Computed values

r²SCAN gives AlSrB2O6 (R-3) a D(E) averaged from about 0.2 eV below to about 0.2 eV above EF of 0.753 states/eV per atom.

TPSS predicts that Al3GaP3Sb (R3m) has a computed VBM–CBM gap of 0.7 eV.

GGA-PBEsol gives indium telluride (In2Te) (Cmcm) (at 2 gigapascals) a D(E) averaged from about 0.2 eV below to about 0.2 eV above EF of 0.408 states/eV per atom.

PET-OMAD-S (machine-learned potential) gives Cd2Sn2S3Se (R-3m) a formation enthalpy of -0.5 eV per atom.

WC predicts that ordered TiSi0.5Ge0.5 (C2/m) (-0.5% biaxial strain parallel to (100)) has a D(E) averaged from about 0.2 eV below to about 0.2 eV above EF of 0.561 states/eV per atom.

vdW-DF3-opt1 predicts that hafnia (HfO2) (Pbca) has a directionally averaged hole effective mass (harmonic mean) of 1.699 m_0.

SevenNet-l3i5 (machine-learned potential) predicts that Be2Si2BiAs3 (C2) has a formation enthalpy of 0.0 eV per atom.

WC gives Ni2CoAl3 intermetallic (P4/mmm) (at the lattice parameters of Pt2CoAl3) a D(E) averaged from about 0.2 eV below to about 0.2 eV above EF of 0.499 states/eV per atom.

HSE12s predicts that Pd9AuSn2 intermetallic (P-3m1) has a D(E) averaged from about 0.4 eV below to about 0.4 eV above EF of 0.315 states/eV per atom.

RS-DDH predicts that Ge2S3H2 (R-3) (at 4.5 GPa) has a computed min. direct gap of 3.476 eV.

PET-OMAD-S (machine-learned potential) predicts that NiPtBi3 intermetallic (P2_1/m) (at 6 gigapascals) has an atomic volume of 21 Å3/atom.

PET-OMat-S (machine-learned potential) predicts that AuCo5Sn6 intermetallic (P-3m1) (remark: without LO-TO splitting) has a highest Γ-point phonon frequency of 208 cm-1.

EAM (force field) gives AgCo4 intermetallic (I4/m) (-1.5% biaxial strain parallel to (001)) an atomic volume of 12 Å3/atom.

r²SCAN predicts that Y4S3O4 (Amm2) has a directionally averaged hole effective mass (harmonic mean) of 0.898 m_0.

GGA-PBEsol predicts that erbium palladium arsenide (ErPdAs) (F-43m) has an atomic volume of 21 Å3/atom.

rigid-ion Morse (force field) predicts that rocksalt strontia (+2% biaxial strain parallel to (110)) has an E(ε) − E(0) of 5.674 meV atom⁻¹ and a mean in-plane stress (negative in compression) of 2.602 GPa.

rev-vdW-DF2 predicts that gamma-selenium(IV) oxide ((001) biaxial strain, ε∥ = -3%, ε⊥ = 0) (remark: doubtful) has a directionally averaged hole effective mass (harmonic mean) of 1.914 m_0.

r2SCAN+rVV10 gives ZnCoAl4O8 (F-43m) a directionally averaged hole effective mass (harmonic mean) of 4.217 m_0 and a maximum site-projected spin moment of 2.524 μB.

BEEF-vdW gives NbNi8 intermetallic (I4/mmm) a net magnetization of 0.1 μB per atom.

LDA predicts that ZrTiTa2N4 (Pmm2) (-2% biaxial strain in the (001) plane) has a D(E) averaged from about 0.2 eV below to about 0.2 eV above EF of 0.356 states/eV per atom.

HSE06+D3 predicts that mercury(I) iodide (HgI) (I4/mmm) (-2% biaxial strain parallel to (001)) has an atomic volume of 36 Å3/atom. When unstrained HgI (I4/mmm) is measured, the volume is 34.92 Å³/atom (150 K, diffraction).

MS0 gives ordered Cd0.125Zn0.875O (P3m1) a directionally averaged hole effective mass (harmonic mean) of 0.451 m_0.

LDA predicts that L12 SnPd3 (Pm-3m) (-1% biaxial strain parallel to (001)) has an E(ε) − E(0) of 2.245 meV atom⁻¹ and a mean in-plane stress (negative in compression) of -2.307 GPa.

SevenNet-0 (machine-learned potential) predicts that MnFe5Co6 intermetallic (Cmmm) (remark: doubtful: it relaxed to a cell whose proportions differ from the given one's by over 8%) has an atomic volume of 11 Å3/atom.